r2SCAN run on Sn₅SSe₂Te₂ (space group R3̄m) finished: V/N = 29 Å3/atom
optB88-vdW run on intermetallic BaAu₂Sn₂ (space group I4/mmm), +3% shear strain between [110] and [001] finished: calculated band-gap energy = 0.0 eV
CHGNet 0.3.0 (machine-learned potential) run on intermetallic FeCo₂Ga (space group Fm3̄m), -0.75% uniaxial strain along [111] finished: V/N = 12 Å3/atom [observed: unstrained FeCo2Ga (Fm-3m): volume = 11.80 Å³/atom (diffraction)]
r2SCAN run on KAuO2 (space group Cmcm), +1.5% biaxial strain in the (001) plane finished: calculated band-gap energy = 1.9 eV
BEEF-vdW run on BaFeO3 (space group Pm-3m) finished: V/N = 13 Å3/atom [observed: BaFeO3 (R3m): volume = 13.08 Å³/atom (293 K, diffraction)]
HISS run on Ta3Nb3As3Sb2P (space group C2) finished: V/N = 18 Å3/atom
evGW@r2SCAN run on indium gallium yttrium phosphide (InGaY₄P₆) (space group Cm) finished: calculated band-gap energy = 0.6 eV
PBEsol run on Cs₂Cd₂SSe₂ (space group C2/m) finished: speed of sound (shear waves, polycrystal) = 1.448 km s⁻¹, Debye temperature (elastic) = 150.7 K
HSE06 run on In4Al4NAs7 (space group R3m) finished: ΔH_f = -0.4 eV per atom
r2SCAN+D3(BJ) run on sodium cadmium arsenide (NaCdAs) (space group F4̄3m) finished: V/N = 23 Å3/atom [observed: NaCdAs (Pnma): volume = 22.71 Å³/atom (diffraction)]
PET-MAD-S 1.6 (machine-learned potential) run on Ru₅GeSi₄ (space group P4/mmm) (remark: without LO-TO splitting) finished: highest-frequency Γ mode without LO–TO splitting = 440 cm-1
r2SCAN run on Cd2Hg2ZnSe5 (space group Cm) finished: lowest optical-branch frequency at the BZ center (negative for an imaginary mode) = 19.92 cm-1
r2SCAN+SOC run on In₃Ga₂P₄Sb (space group Cm) (remark: doubtful: it includes the strain energy of another functional's geometry) finished: mixing enthalpy with respect to Cm In₅P₄Sb and Cm Ga₅P₄Sb = 3.054 meV per atom
SevenNet-0 (machine-learned potential) run on intermetallic MoNbNi (space group Ima2) finished: bulk modulus K = 230 GPa
MACE-MPA-0 (machine-learned potential) run on CaAgO2 (space group C2/m) (remark: doubtful) finished: V/N = 14 Å3/atom
LDA (VWN) run on InVO4 (space group Pnc2) (remark: doubtful: it includes the strain energy of another functional's geometry) finished: relative total energy (Cmcm phase taken as zero) = 23.44 meV per atom
EV93 run on lanthanum manganese oxide (La₂MnO₄) (space group I4/mmm) finished: magnetic moment = 0.0 μB/atom
LDA run on aluminum indium tin oxide (Al₂In₂SnO₈) (space group C2/m) (remark: doubtful: it includes the strain energy of another functional's geometry) finished: mixing enthalpy with respect to C2/m In₄SnO₈ and C2/m Al₄SnO₈ = -20.59 meV per atom
vdW-DF3-opt2 run on silver gold sulfide (Ag₃AuS₂) (space group R32) finished: electron effective mass m* = 0.45 m_0
r2SCAN run on Sr₂P₂O₇ (space group C2/m), +3.38% shear strain between [001] and [010] finished: elastic strain energy = 1.601 meV per atom, shear stress = 1.031 GPa
HSE06 run on copper mercury aluminum telluride (CuHg₂AlTe₄) (space group I4̄2m) finished: ΔH_f = -0.4 eV per atom
HISS run on BiSb₃SeTe₅ (space group Cm) finished: calculated band-gap energy = 0.5 eV
PBE0 run on gold lead arsenide (AuPbAs) (space group R3m) finished: calculated minimum direct band gap = 1.201 eV
HISS run on stannite Cu₂HgSnS₄, +2% uniaxial strain along [110] finished: calculated band-gap energy = 1.3 eV [observed: unstrained Cu2HgSnS4 (I-42m): optical gap = 0.9 eV (at an unstated temperature)]
r2SCAN run on intermetallic Zr₂MoIn (space group P4/mmm) finished: basal-plane resistivity scaling figure of merit (ρ_0λ) = 14.16 10⁻¹⁶ Ω m², c-axis resistivity scaling figure of merit (ρ_0λ) = 21.76 10⁻¹⁶ Ω m²
PBEsol run on potassium rubidium mercury telluride (KRbHgTe) (space group F4̄3m) finished: electron effective mass m* = 0.35 m_0
PBEsol run on BaZn2AgGe (space group I4mm) finished: D(E) averaged from about 0.2 eV below to about 0.2 eV above E_F = 0.396 states/eV per atom, Hill shear modulus = 29.28 GPa, polycrystalline Young's modulus (Hill) = 75.75 GPa, elastic stiffness c11 = 110.9 GPa, elastic stiffness c12 = 20.86 GPa, elastic stiffness c13 = 49.87 GPa
HSE06 run on mercury zinc telluride (HgZn₄Te₅) (space group R3m), at 1.5 GPa finished: V/N = 29 Å3/atom
PBEsol run on yttrium lutetium nickel antimonide (YLuNi₂Sb₂) (space group P4̄m2), 1 + 1 superlattice (remark: doubtful: the gap is so narrow that the bands may be inverted) finished: electron effective mass m* = 0.72 m_0
PBEsol run on Ga₃InAs₂Sb₂ (space group Pmm2) (remark: without LO-TO splitting) finished: highest-frequency Γ mode without LO–TO splitting = 240 cm-1
PBEsol run on intermetallic NiFe (space group Cmmm) finished: D(E) averaged from about 0.2 eV below to about 0.2 eV above E_F = 0.800 states/eV per atom, spin polarization ratio near the Fermi energy = -53.30 %, maximum atom-resolved spin moment = 2.619 μ_B [observed: Fe0.5Ni0.5 (alloy, Fm-3m): ordered moment = 2.54 μB (single crystal, for Fe, 300 K, disordered, neutron scattering)]
PBEsol run on MgGePAs (space group R3m) finished: V/N = 24 Å3/atom